{"formula": "Ba3Ga3Ge2TaO14", "sg": "P321", "xc": "r²SCAN", "density ρ [g/cm3]": 5.75, "ΔE vs. competing phases [meV atom⁻¹]": -21, "cohesion energy [eV per atom]": 5.64}
{"formula": "barium strontium carbide (Ba3SrC6)", "sg": "Cm", "case": "N replacing C (N_C)", "xc": "the study of a defect (r2SCAN+rVV10, against HSE06's band edges)", "mid-gap defect formation energy in the most favourable chemical-potential limit [eV]": -0.17}
{"formula": "fluorite-type CoSi2", "sg": "Fm-3m", "case": "interstitial H", "xc": "r²SCAN", "binding energy of a single interstitial H atom [eV]": -0.88, "effective volume of one added hydrogen atom [Å^3]": 2.8, "M_tot(host cell + one H atom) − M_tot(host cell) [Bohr magnetons]": 0.00}
{"formula": "Zn3SnO2F6", "sg": "P2/m", "xc": "r2SCAN+rVV10", "magnetization M [μ_B/atom]": 0.00}
{"formula": "LuAsO3", "sg": "Pnma", "xc": "r²SCAN", "volume per atom [A^3/atom]": 13.2}
{"formula": "magnesium cadmium tin telluride (Mg27Cd8SnTe36)", "sg": "Pm", "xc": "HSEsol", "magnetization M [μ_B/atom]": 0.00}
{"formula": "Nb4AuC3", "sg": "P63/mmc", "xc": "r²SCAN", "E_f [eV per atom]": -0.57}
{"formula": "chromium germanide (CrGe2)", "sg": "P6222", "xc": "r²SCAN", "density ρ [g/cm3]": 7.10, "ΔE vs. competing phases [meV atom⁻¹]": 187, "cohesion energy [eV per atom]": 3.56, "electronic density of states at the Fermi level N(EF) [per eV per atom]": 0.45}
{"formula": "Ca7Ag24ZnF48", "sg": "Cmm2", "xc": "HSE06", "theoretical Eg [eV]": 1.35}
{"formula": "bismuth thorium oxide (Bi4ThO12)", "sg": "P-31m", "xc": "HSE06", "theoretical Eg [eV]": 2.58}
{"formula": "PdZn2", "sg": "Fddd", "xc": "r²SCAN", "volume per atom [A^3/atom]": 14.0}
{"formula": "Mn11ScGe11O33(BO3)", "sg": "P1", "xc": "HSE06", "remark": "the magnetic order is undecided", "highest magnetic moment on any atom [Bohr magnetons]": 4.24, "magnetization [T]": 0.08, "energy of the lowest non-ferromagnetic order relative to the ferromagnetic state [meV per magnetic atom]": -20}
{"formula": "manganese niobium oxide (MnNb3O6)", "sg": "P6322", "xc": "r²SCAN", "magnetization M [μ_B/atom]": 0.43}
{"formula": "K3VO4 (potassium orthovanadate)", "sg": "Pnma", "observed": "K3VO4 (I-42m): volume = 17.82 Å³/atom (diffraction)", "xc": "r²SCAN", "volume per atom [A^3/atom]": 17.4}
{"formula": "AgCuZnSiS4", "sg": "Pna21", "xc": "HSE06", "volume per atom [A^3/atom]": 19.7}
{"formula": "Ni9Be2Ge2As2", "sg": "Fmm2", "xc": "r²SCAN", "density ρ [g/cm3]": 8.28, "ΔE vs. competing phases [meV atom⁻¹]": 42, "cohesion energy [eV per atom]": 4.48, "electronic density of states at the Fermi level N(EF) [per eV per atom]": 0.34}
{"formula": "HgZn6O7", "sg": "C2", "case": "(103) surface", "xc": "r2SCAN+rVV10", "electron affinity at the semilocal level [eV]": 5.17, "ionization potential (semilocal DFT) [eV]": 6.18}
{"formula": "monoclinic Gd2MoO6", "case": "(42-1) face", "xc": "r²SCAN", "ΔE_H* (anion site) [eV]": -0.76}
{"formula": "Sr3Cu4Tc2O5S4", "sg": "C2/m", "xc": "r²SCAN", "highest magnetic moment on any atom [Bohr magnetons]": 1.55, "magnetization [T]": 0.00, "energy of the lowest non-ferromagnetic order relative to the ferromagnetic state [meV per magnetic atom]": -139}
{"formula": "mercury aluminum oxide (HgAl2O4)", "sg": "Fd-3m", "xc": "r2SCAN+rVV10", "volume per atom [A^3/atom]": 10.7}
{"formula": "strontium bismuth oxide (SrBi2O6)", "sg": "P-31m", "xc": "r²SCAN", "bulk modulus B0 [GPa]": 83}
{"formula": "BaCuScTe2S", "sg": "Cmcm", "xc": "HSE06+D3", "magnetization M [μ_B/atom]": 0.00}
{"formula": "strontium aluminum silicide (Sr3Al10Si2)", "sg": "I4/mmm", "case": "(118) face", "xc": "r²SCAN", "surface energy σ [J m⁻²]": 0.79}
{"formula": "Ag31SbO16N16S8", "sg": "P1", "xc": "r²SCAN", "m*e along the lightest axis [m_e]": 0.78, "m*e along the heaviest axis [m_e]": 1.40, "energy separation to the next conduction band at the CBM [eV]": 0.37, "closest approach in energy of the next band to the lowest conduction band in the vicinity of the CBM [eV]": 0.27, "absolute CBM offset between spin channels [eV]": 0.00, "smallest principal effective mass of holes [m_e]": 3.00}